Calculations on rock-salt AgCl [Fm-3m] with DFT-PBEsol yield an ε(0) of 11.7. Experimentally, it has a static permittivity of 11.15 (295 K). Calculations on Zn2SSe [Pmn21] (+1.6% biaxial strain in the (010) plane) with DFT (r2SCAN) yield a longest Zn–X distance (X = first-shell neighbor) of 2.464 angstrom and a strain component in the direction normal to (010) of -1.244 %. With rSCAN, we obtain for Cu a cell volume per atom of 11.5 Å^3/atom. Experimentally, it has a volume of 11.60 Å³/atom (diffraction). With DFT-PBE, we obtain for Ga3Cd5 [Pmmm, #47] (on the lattice of In5Ga3) a N(E) within ~0.2 eV of E_F of 0.417 states/eV per atom. Calculations on MoP [P-6m2] (+1.6% uniaxial strain along [0001], other dimensions held) with DFT-PBEsol yield a mean NN distance of 2.456 angstrom, a d_min(P–first shell) of 2.456 angstrom and a longest P–X distance (X = first-shell neighbor) of 2.456 angstrom. With r2SCAN+rVV10, we obtain for a sheet of W2S3Se (remark: doubtful) an ionization potential of 5.54 eV. Calculations on AlGa5P4As2 [Cm, #8] (-4.5% biaxial strain in the (100) plane) with GW (G₀W₀@PBE) yield a calculated energy band gap of 1.53 eV. Calculations on AlCo [Pm-3m] (on the lattice of TiCo) with DFT-PBEsol yield a N(E) within ~0.2 eV of E_F of 0.657 states/eV per atom, a ⟨v_F⟩ of 2.648 10⁵ m/s, a shear modulus (VRH average) of 81.77 GPa, a Hill-averaged Young's modulus of 197.8 GPa, a second-order elastic constant C11 of 189.5 GPa and a second-order elastic constant C12 of 75.66 GPa. Measurements on unstrained AlCo (B2, Pm-3m) find a Young's modulus of 300 GPa (250 K).